Mg<sub>3</sub>Zn<sub>3</sub>S<sub>4</sub>Te<sub>2</sub> (space group P3m1) by MS0 → calculated minimum direct energy gap 0.715 eV
ScPS<sub>2</sub>Se<sub>2</sub> (space group C2) by GGA-PBEsol → lowest zone-center optical phonon frequency (negative if imaginary) 58.36 cm-1
Ag3BiS4 (space group I-42m) by GGA-PBEsol → mean atomic volume 24.0 Å3/atom
ZnGa<sub>2</sub>STe<sub>3</sub> (space group P1) by r²SCAN → E<sub>form</sub> -0.55 eV per atom
Rh3Ga (space group Pm-3m) by vdW-DF2 → density of states N(E) averaged over approximately E<sub>F</sub> ± 0.2 eV 1.341 states/eV per atom, mean Fermi velocity ⟨v<sub>F</sub>⟩ 2.472 10⁵ m/s
Pb<sub>5</sub>C<sub>2</sub>Ge<sub>3</sub> (space group R3m), at 4 GPa by DFT-LDA → density of states N(E) averaged over approximately E<sub>F</sub> ± 0.2 eV 0.164 states/eV per atom
Hf<sub>4</sub>SiP (space group I422) by GGA-PBEsol → ρλ perpendicular to the c-axis 45.38 10⁻¹⁶ Ω m², ρλ figure of merit for c-axis transport 9.990 10⁻¹⁶ Ω m², polycrystalline Poisson's ratio ν (Hill average) 0.210, longitudinal sound speed in the polycrystalline material 5.005 km/s, aggregate shear-wave velocity V<sub>S</sub> 3.032 km/s, Debye temperature from elastic constants 383.2 K
Na<sub>2</sub>CdSnO<sub>4</sub> (space group I-4) by GGA-PBEsol → lowest zone-center optical phonon frequency (negative if imaginary) 115.1 cm-1, direction-averaged optical dielectric constant 3.692, isotropically averaged refractive index n(λ → ∞) 1.921, optical anisotropy Δn (n<sub>e</sub> − n<sub>o</sub>) 0.079
ZnTe (space group R3m) by r²SCAN → mean atomic volume 28.6 Å3/atom [measured: ZnTe (F-43m): volume = 28.22 Å³/atom (diffraction)]
ScInWO<sub>6</sub> (space group P-31c) by r²SCAN (remark: without LO-TO splitting) → highest optical phonon frequency at Γ 814 cm-1
Pb<sub>2</sub>MgSSe<sub>2</sub> (space group Imm2) by HSE → calculated energy gap 0.99 eV
ZrGe<sub>2</sub> (space group Cmcm) by DFT-LDA → mean atomic volume 17.6 Å3/atom [measured: volume = 17.78 Å³/atom (diffraction)]
Ga<sub>3</sub>AlN<sub>2</sub>P<sub>2</sub> (space group Amm2) by HSE → effective mass of electrons 0.15 m₀
Cu<sub>2</sub>MgGeSe<sub>4</sub> (space group I-42m) by GGA-PBEsol → mean atomic volume 22.3 Å3/atom
rhombohedral CuAgV2O6 (space group R3) by r2SCAN+rVV10 (remark: doubtful: it includes the strain energy of another functional's geometry) → E<sub>form</sub> -1.90 eV per atom
Sr<sub>2</sub>IrCuC (space group P4/mmm) by MACE-MPA-0 (machine-learned potential) → mean atomic volume 23.6 Å3/atom